Calculated properties

compound & space group & system & method & result & experiment \\
\hline
barium metaniobate & Pbam & - & DFT (r2SCAN) & lattice parameter a 6.127 Å; b-axis lattice constant 10.47 Å; unit-cell edge length c 3.899 Å & - \\
ordered Hf$_{0.25}$Zr$_{0.5}$Ti$_{0.25}$Se$_{2}$ & P3m1 & point defect $\mathrm{Sc_{Zr}}$ (site 1 of 2), 1-in-8 replacement & r2SCAN+D3(BJ) & lattice parameter a 3.723 Å; unit-cell edge length c 24.28 Å; ⟨d$_{NN}$⟩ (dopant site, 6-fold coordination) 2.673 Å; per-atom volume change ΔV/V$_{0}$ -1.095 % & - \\
gallium bismuth oxide (GaBiO$_{4}$) & Cmmm & point defect $\mathrm{Cl_{O}}$ (next to 1 Bi and 2 Ga), 1-in-16 replacement & DFT (r2SCAN) & lattice parameter a 6.864 Å; b-axis lattice constant 6.632 Å; unit-cell edge length c 3.304 Å; per-atom volume change ΔV/V$_{0}$ 5.991 % & - \\
ordered Cd$_{0.125}$Zn$_{0.875}$S$_{0.75}$Te$_{0.25}$ & P3m1 & - & hybrid DFT (HSE06) & lattice parameter a 4.004 Å; unit-cell edge length c 26.26 Å & - \\
GaAl3B4N8 & Cm & C substituting for N (site 3 of 8), 1 in 16 & DFT (r2SCAN) & lattice parameter a 19.40 Å; b-axis lattice constant 2.822 Å; unit-cell edge length c 5.032 Å; ⟨d$_{NN}$⟩ (dopant site, 2-fold coordination) 1.537 Å; per-atom volume change ΔV/V$_{0}$ 1.018 % & - \\
beta-CuCNS & R3m & Te substituting for S, 1 in 8 & hybrid DFT (HSE06) & lattice parameter a 3.957 Å; unit-cell edge length c 16.53 Å; average distance from the dopant site to its nearest neighbor 2.023 Å; per-atom volume change ΔV/V$_{0}$ 4.271 % & - \\
intermetallic ZrPd$_{2}$Cu & I4/mmm & - & DFT (r2SCAN) & lattice parameter a 3.978 Å; unit-cell edge length c 7.834 Å; mass per unit volume 9.849 g/cm³; ⟨d$_{NN}$⟩ 2.791 Å; minimum interatomic distance 2.791 Å & - \\
Hg$_{3}$SSe$_{2}$ & Cmc2$_{1}$ & - & DFT (r2SCAN) & lattice parameter a 12.96 Å; b-axis lattice constant 7.474 Å; unit-cell edge length c 7.061 Å; mass per unit volume 7.691 g/cm³; ⟨d$_{NN}$⟩ 2.608 Å; mean S–neighbor distance (4 nearest neighbors) 2.575 Å & - \\
AgCuAuI4 & C2 & - & DFT (r2SCAN) & lattice parameter a 8.776 Å; b-axis lattice constant 12.19 Å; unit-cell edge length c 6.206 Å; mass per unit volume 6.195 g/cm³; ⟨d$_{NN}$⟩ 2.638 Å; mean Cu–neighbor distance (4 nearest neighbors) 2.579 Å & - \\
ordered InP$_{0.5}$As$_{0.25}$Sb$_{0.25}$ & Amm2 & point defect $\mathrm{N_{As}}$ (site 2 of 2), 1-in-4 replacement & DFT (r2SCAN) & lattice parameter a 4.278 Å; b-axis lattice constant 8.578 Å; unit-cell edge length c 24.02 Å; ⟨d$_{NN}$⟩ (dopant site, 4-fold coordination) 2.252 Å; per-atom volume change ΔV/V$_{0}$ -3.684 % & - \\
Zr4CN3 & P4/mmm & - & DFT (r2SCAN) & lattice parameter a 3.265 Å; unit-cell edge length c 9.238 Å; mass per unit volume 7.062 g/cm³; ⟨d$_{NN}$⟩ 2.290 Å; minimum interatomic distance 2.281 Å & - \\
niobium silicide (Nb$_{3}$Si$_{2}$) & P4/mbm & point defect $\mathrm{Cd_{Si}}$, 1-in-12 replacement & DFT (r2SCAN) & lattice parameter a 6.785 Å; unit-cell edge length c 3.506 Å; ⟨d$_{NN}$⟩ (dopant site, 9-fold coordination) 2.738 Å; per-atom volume change ΔV/V$_{0}$ 1.638 % & - \\
InSeS & P2$_{1}$/c & - & DFT (r2SCAN) & lattice parameter a 5.466 Å; b-axis lattice constant 8.683 Å; unit-cell edge length c 6.718 Å & - \\
zirconium niobium gallium carbide (Zr$_{3}$NbGa$_{2}$C$_{2}$) & P3m1 & - & DFT (r2SCAN) & lattice parameter a 3.280 Å; unit-cell edge length c 13.98 Å & - \\
silver rhodium fluoride (AgRhF$_{4}$) & Cmmm & point defect $\mathrm{Pd_{Rh}}$, 12.5% Pd-doped & r2SCAN+rVV10 & lattice parameter a 7.400 Å; b-axis lattice constant 7.445 Å; unit-cell edge length c 3.135 Å; ⟨d$_{NN}$⟩ (dopant site, 6-fold coordination) 2.080 Å; per-atom volume change ΔV/V$_{0}$ 0.028 % & - \\
niobium titanium silicide (NbTi$_{5}$Si$_{6}$) & Immm & point defect $\mathrm{Al_{Si}}$ (site 1 of 3), 1-in-12 replacement & DFT (r2SCAN) & lattice parameter a 3.645 Å; b-axis lattice constant 4.190 Å; unit-cell edge length c 23.06 Å; ⟨d$_{NN}$⟩ (dopant site, 12-fold coordination) 2.784 Å; per-atom volume change ΔV/V$_{0}$ 0.195 % & - \\
iridium germanide (IrGe) & Pnma & - & DFT (PBEsol) & lattice parameter a 5.550 Å; b-axis lattice constant 3.559 Å; unit-cell edge length c 6.247 Å; mass per unit volume 14.26 g/cm³; ⟨d$_{NN}$⟩ 2.481 Å; minimum interatomic distance 2.481 Å & a = 5.605, b = 3.484, c = 6.296 Å (orthorhombic MnP-type, Pnma setting, single crystal X-ray diffraction, on the paper's own axes) \\
ZrHf$_{4}$CN$_{4}$ & I4mm & point defect $\mathrm{S_{N}}$ (site 1 of 4), 1-in-20 replacement & DFT (r2SCAN) & lattice parameter a 3.241 Å; unit-cell edge length c 23.01 Å; ⟨d$_{NN}$⟩ (dopant site, 6-fold coordination) 2.457 Å; per-atom volume change ΔV/V$_{0}$ 1.913 % & - \\
cesium gold tin sulfide (Cs$_{2}$Au$_{2}$SnS$_{4}$) & C2/c & point defect $\mathrm{Bi_{Sn}}$, 1-in-4 replacement & hybrid DFT (HSE06) & lattice parameter a 6.188 Å; b-axis lattice constant 25.78 Å; unit-cell edge length c 8.033 Å; ⟨d$_{NN}$⟩ (dopant site, 4-fold coordination) 2.610 Å; per-atom volume change ΔV/V$_{0}$ 0.818 % & - \\
intermetallic Nb$_{2}$Rh$_{3}$Ni$_{3}$ & Pmmm & - & DFT (r2SCAN) & lattice parameter a 3.792 Å; b-axis lattice constant 3.803 Å; unit-cell edge length c 7.390 Å & - \\
ordered Ga$_{0.625}$Al$_{0.375}$As$_{0.875}$Sb$_{0.125}$ & Pm & point defect $\mathrm{Sn_{Al}}$ (site 1 of 3), 1-in-6 replacement & DFT (r2SCAN) & lattice parameter a 7.069 Å; b-axis lattice constant 4.106 Å; unit-cell edge length c 13.47 Å; ⟨d$_{NN}$⟩ (dopant site, 4-fold coordination) 2.637 Å; per-atom volume change ΔV/V$_{0}$ 2.312 % & - \\
intermetallic TiAgZnIn & P4mm & - & DFT (r2SCAN) & lattice parameter a 2.994 Å; unit-cell edge length c 7.734 Å & - \\
intermetallic CeNiAl$_{4}$ & Cmcm & - & DFT (r2SCAN) & lattice parameter a 4.088 Å; b-axis lattice constant 15.52 Å; unit-cell edge length c 6.589 Å; mass per unit volume 4.873 g/cm³; ⟨d$_{NN}$⟩ 2.541 Å; ⟨d$_{NN}$⟩ for Al 2.488 Å & a = 4.142, b = 15.855, c = 6.642 Å (diffraction, on the paper's own axes) \\
calcium aluminum germanide (CaAl$_{3}$Ge) & P1 & - & DFT (PBEsol) & lattice parameter a 4.240 Å; b-axis lattice constant 4.259 Å; unit-cell edge length c 6.327 Å & - \\
iron gold antimonide (FeAuSb$_{4}$) & P2$_{1}$/c & - & DFT (r2SCAN) & lattice parameter a 6.452 Å; b-axis lattice constant 6.457 Å; unit-cell edge length c 6.536 Å & - \\
Pd6AgAl2 & Fmmm & - & DFT (r2SCAN) & lattice parameter a 4.182 Å; b-axis lattice constant 10.21 Å; unit-cell edge length c 12.49 Å; mass per unit volume 9.975 g/cm³; ⟨d$_{NN}$⟩ 2.603 Å; mean Al–neighbor distance (12 nearest neighbors) 2.730 Å & - \\
intermetallic TaIrCu$_{4}$ & F$\bar{4}$3m & point defect $\mathrm{Ag_{Cu}}$, 1-in-16 replacement & DFT (r2SCAN) & lattice parameter a 6.757 Å; ⟨d$_{NN}$⟩ (dopant site, 6-fold coordination) 2.448 Å; per-atom volume change ΔV/V$_{0}$ 2.033 % & - \\
wolframite-type magnesium molybdate & P2/c & point defect $\mathrm{Bi_{Mo}}$, 1-in-4 replacement & DFT (r2SCAN) & lattice parameter a 4.717 Å; b-axis lattice constant 5.746 Å; unit-cell edge length c 4.990 Å; ⟨d$_{NN}$⟩ (dopant site, 4-fold coordination) 2.054 Å; per-atom volume change ΔV/V$_{0}$ 3.567 % & - \\
AgSbGa$_{2}$S$_{5}$ & P3m1 & - & rev-vdW-DF2 & lattice parameter a 3.818 Å; unit-cell edge length c 15.71 Å; mass per unit volume 4.433 g/cm³; ⟨d$_{NN}$⟩ 2.407 Å; average interlayer spacing 15.71 Å & - \\
BaHSI & P6$_{3}$mc & - & DFT (PBEsol) & lattice parameter a 5.185 Å; unit-cell edge length c 11.10 Å & - \\
gallium selenide (Ga$_{2}$Se$_{5}$) & I4/m & - & hybrid DFT (HSE06) & lattice parameter a 7.438 Å; unit-cell edge length c 6.460 Å; mass per unit volume 4.964 g/cm³; ⟨d$_{NN}$⟩ 2.463 Å; mean Se–neighbor distance (3 nearest neighbors) 2.532 Å & - \\
copper(II) selenate & C2/c & point defect $\mathrm{Ta_{Se}}$, 1-in-6 replacement & DFT (r2SCAN) & lattice parameter a 7.887 Å; b-axis lattice constant 5.854 Å; unit-cell edge length c 7.684 Å; ⟨d$_{NN}$⟩ (dopant site, 4-fold coordination) 1.851 Å; per-atom volume change ΔV/V$_{0}$ 2.873 % & - \\